C2Cl4N3Sb (space group Cmcm)
functional: r²SCAN+D3(BJ)
ΔE_f: -0.08 eV atom⁻¹

Mn2CoInN (space group P4/mmm)
functional: SevenNet-l3i5 (machine-learned potential)
bulk modulus B: 169 GPa

rhombohedral ordered Zr0.5Ti0.5PtSi (space group R3m, No. 160)
functional: SevenNet-0+D3(BJ) (machine-learned potential)
bulk modulus B: 169 GPa

Hf4Fe3Rh (space group Pmmm)
functional: LDA
magnetization M: 0.07 Bohr magnetons per atom

MnIrCoSn (space group F-43m)
functional: optB88-vdW
V/N: 14.8 Å³/atom

tetragonal RuCo4Al5 (space group P4/mmm, No. 123)
functional: GGA-PBEsol
V/N: 11.7 Å³/atom

Ge3Se2S (space group Amm2)
functional: HSE06
N(E) within ~0.2 eV of E_F: 0.044 states/eV per atom

Ir5NiGe4 (space group Pm)
functional: LDA
N(E) within ~0.2 eV of E_F: 0.747 states/eV per atom

monoclinic Na2CdCl4 (space group C2/m, No. 12)
functional: GGA-PBEsol
V/N: 23.4 Å³/atom

tetragonal FePdSb (space group P4/nmm, No. 129)
functional: GGA-PBEsol
wavenumber of the lowest-lying optical phonon at the Brillouin zone centre (negative if imaginary): 72.90 cm⁻¹
real part of the complex refractive index at 193 nm: 1.430
extinction coefficient κ (λ = 193 nm): 2.185

cubic MnGe (space group Pm-3m, No. 221)
functional: r²SCAN
magnetization M: 1.98 Bohr magnetons per atom
experimental value: MnGe (cubic B20 (FeSi type), P213): saturation moment per atom = 1 μB (ceramic, high-field magnetisation)

monoclinic C4H6 (space group C2/m, No. 12)
functional: rVV10
ΔE_f: -0.02 eV atom⁻¹

cubic NaZnPbSb (space group F-43m, No. 216)
functional: r²SCAN
calculated density: 6.394 g cm⁻³
mean NN distance: 3.277 Å
lattice constant a: 7.568 Å
average of the 8 shortest interatomic distances from the Zn site: 3.277 Å

BaAl2HfO6 (space group R32)
functional: MS1
calculated smallest direct gap: 3.607 eV

orthorhombic NbIr2Co (space group Ama2, No. 40)
functional: rMS-RPBEl
N(E) within ~0.2 eV of E_F: 0.549 states/eV per atom

monoclinic CuNbO3 (space group C2/m, No. 12), +0.5% [001] uniaxial strain
functional: PET-MAD-S 1.6 (machine-learned potential)
V/N: 13.7 Å³/atom
experimental value: unstrained CuNbO3 (C2/m): volume = 13.54 Å³/atom (diffraction)

trigonal Nb2Ir3Ru3 (space group P-3m1, No. 164)
functional: r²SCAN
N(E) within ~0.4 eV of E_F: 0.928 states/eV per atom
Hill-averaged shear modulus G_H: 155.6 GPa
Young's modulus (Voigt–Reuss–Hill average): 399.8 GPa
second-order elastic constant C11: 513.6 GPa
second-order elastic constant C12: 211.5 GPa
second-order elastic constant C13: 193.7 GPa

cubic MnCo2Al (space group Fm-3m, No. 225)
functional: HSE06
remark: doubtful
ΔE_f: -0.32 eV atom⁻¹
experimental value: MnCo2Al (alloy, Pm-3m): formation enthalpy = -110.4 kJ/mol (298 K, high-temperature direct synthesis calorimetry)

monoclinic As3N5 (space group C2/c, No. 15), at a pressure of 10 GPa
functional: r²SCAN
remark: doubtful: the cell's symmetry or starting geometry may have kept it from a lower structure
V/N: 12.4 Å³/atom

tetragonal Cs2HI (space group P4/mbm, No. 127), +1% equibiaxial strain in (001), other strain components zero
functional: PET-OMAD-S+D3(BJ) (machine-learned potential)
E_strain: 0.643 meV atom⁻¹
mean in-plane normal stress in the tension-positive convention: 0.271 GPa

Cu3Te6BrCl2 (space group P1)
functional: PET-OMat-S (machine-learned potential)
remark: without LO-TO splitting
highest Γ-point phonon frequency: 212 cm⁻¹

trigonal BaSn2Te3 (space group P-3m1, No. 164), P-3m1 site ordering, fraction of unlike pairs = 17%
functional: GGA-PBEsol
V/N: 34.6 Å³/atom

tetragonal TiGeO4 (space group I-4, No. 82)
functional: GGA-PBEsol
bulk modulus B: 11 GPa

orthorhombic Ca2GdIr (space group Cmcm, No. 63)
functional: HSE03
magnetization M: 1.82 Bohr magnetons per atom

triclinic C9H5N (space group P-1, No. 2), at a pressure of 0.5 GPa
functional: HSE06+D3(BJ)
calculated smallest direct gap: 3.847 eV

tetragonal SrMnBi2 (space group I-4m2, No. 119)
functional: N12
V/N: 27.8 Å³/atom
experimental value: SrMnBi2 (I4/mmm): volume = 30.32 Å³/atom (diffraction)

orthorhombic Sr4PdAu3 (space group Pmm2, No. 25), +1.5% [001] uniaxial strain
functional: GGA-PBEsol
V/N: 28.2 Å³/atom

tetragonal ordered InP0.8Sb0.2 (space group I-4m2, No. 119), -0.75% [001] uniaxial strain
functional: GFN1-xTB (tight binding)
E_strain: 0.208 meV atom⁻¹
uniaxial stress σ (positive in tension): -0.315 GPa

rhombohedral In2Ga5PSb6 (space group R3m, No. 160), +3.6% [0001] uniaxial strain
functional: CHGNet 0.3.0+D3(BJ) (machine-learned potential)
remark: doubtful: it relaxed to a cell whose proportions differ from the given one's by over 8%
V/N: 28.2 Å³/atom

cubic Ba2SrIrO6 (space group Fm-3m, No. 225)
functional: GAM
ΔE_f: -1.75 eV atom⁻¹

PtRhNiAl3 (space group P4mm)
functional: SevenNet-l3i5 (machine-learned potential)
Hill-averaged shear modulus G_H: 29.65 GPa
Young's modulus (Voigt–Reuss–Hill average): 84.41 GPa
second-order elastic constant C11: 196.3 GPa
second-order elastic constant C12: 182.2 GPa
second-order elastic constant C13: 176.2 GPa
second-order elastic constant C33: 190.4 GPa

Sr3W2N6 (space group I4/mmm)
functional: vdW-DF-cx
calculated bandgap: 0.00 eV